Computed values

ZnPt2La (P6_3/mmc) by MACE-MPA-0 (machine-learned potential) -> modulus of rigidity (Hill average) 39.89 GPa, Young's modulus (Voigt–Reuss–Hill average) 108.1 GPa, elastic constant C11 199.6 GPa, elastic constant C12 100.4 GPa, elastic constant C13 86.21 GPa, elastic constant C33 182.0 GPa
ordered Mg0.5Hg0.5Al2O4 (F-43m) by MACE-MPA-0 (machine-learned potential) -> modulus of rigidity (Hill average) 70.83 GPa, Young's modulus (Voigt–Reuss–Hill average) 186.5 GPa, elastic constant C11 228.5 GPa, elastic constant C12 140.0 GPa, elastic constant C44 97.11 GPa, ν (Hill average) 0.317
PtFe2Ru (P4/mmm) by PET-OMat-S (machine-learned potential) -> modulus of rigidity (Hill average) 92.82 GPa, Young's modulus (Voigt–Reuss–Hill average) 231.9 GPa
GaIn5P5Sb (P3m1) by r2SCAN meta-GGA -> modulus of rigidity (Hill average) 30.94 GPa, Young's modulus (Voigt–Reuss–Hill average) 79.78 GPa, elastic constant C11 105.9 GPa, elastic constant C12 45.86 GPa, elastic constant C13 33.27 GPa, elastic constant C33 132.4 GPa
Ni5Co4Fe3 (P2/m) by MACE-MPA-0 (machine-learned potential) -> modulus of rigidity (Hill average) 91.17 GPa, Young's modulus (Voigt–Reuss–Hill average) 235.7 GPa, ν (Hill average) 0.292, polycrystalline longitudinal elastic wave velocity v_l 6.016 km/s, shear sound speed (polycrystalline) 3.258 km/s, Debye temperature from elastic constants 483.4 K
Co9PtFeMn (P3m1) by MACE-MPA-0 (machine-learned potential) -> modulus of rigidity (Hill average) 83.27 GPa, Young's modulus (Voigt–Reuss–Hill average) 214.2 GPa, elastic constant C11 313.3 GPa, elastic constant C12 111.7 GPa, elastic constant C13 83.09 GPa, elastic constant C33 320.0 GPa
Al3NiCo (R3m) by EAM (force field) -> modulus of rigidity (Hill average) 60.71 GPa, Young's modulus (Voigt–Reuss–Hill average) 156.6 GPa, elastic constant C11 256.6 GPa, elastic constant C12 110.5 GPa, elastic constant C13 58.62 GPa, elastic constant C33 180.8 GPa
ordered Hf0.5Ti0.5S2 (Pc) by PET-OMat-S (machine-learned potential) -> modulus of rigidity (Hill average) 40.09 GPa, Young's modulus (Voigt–Reuss–Hill average) 105.1 GPa, ν (Hill average) 0.311, polycrystalline longitudinal elastic wave velocity v_l 5.290 km/s, shear sound speed (polycrystalline) 2.769 km/s, Debye temperature from elastic constants 347.0 K
NbLiCl6 (R-3) by SevenNet-l3i5 (machine-learned potential) -> modulus of rigidity (Hill average) 7.23 GPa, Young's modulus (Voigt–Reuss–Hill average) 17.35 GPa, elastic constant C11 16.17 GPa, elastic constant C12 1.93 GPa, elastic constant C13 7.13 GPa, elastic constant C33 28.86 GPa
c-HfO2 by DFT (PBEsol) -> modulus of rigidity (Hill average) 120.7 GPa, Young's modulus (Voigt–Reuss–Hill average) 315.4 GPa, elastic constant C12 110.4 GPa, elastic constant C44 72.49 GPa, ν (Hill average) 0.307 [observed: HfO2 (P21/c): shear modulus 109.2 GPa (powder, sonic resonance at room temperature); HfO2 (monoclinic, P21/c): Young's modulus 240 GPa (298 K); HfO2 (phase not stated): Poisson's ratio 0.2]
MoNbTaC3 (Imm2) by PET-OMat-S (machine-learned potential) -> modulus of rigidity (Hill average) 175.2 GPa, Young's modulus (Voigt–Reuss–Hill average) 440.2 GPa, ν (Hill average) 0.257, polycrystalline longitudinal elastic wave velocity v_l 7.256 km/s, shear sound speed (polycrystalline) 4.152 km/s, Debye temperature from elastic constants 616.6 K
Mn3Fe3GaBi (P-6m2) by PET-OMat-S (machine-learned potential) -> modulus of rigidity (Hill average) 40.99 GPa, Young's modulus (Voigt–Reuss–Hill average) 101.3 GPa, elastic constant C11 116.9 GPa, elastic constant C12 58.73 GPa, elastic constant C13 19.48 GPa, elastic constant C33 146.1 GPa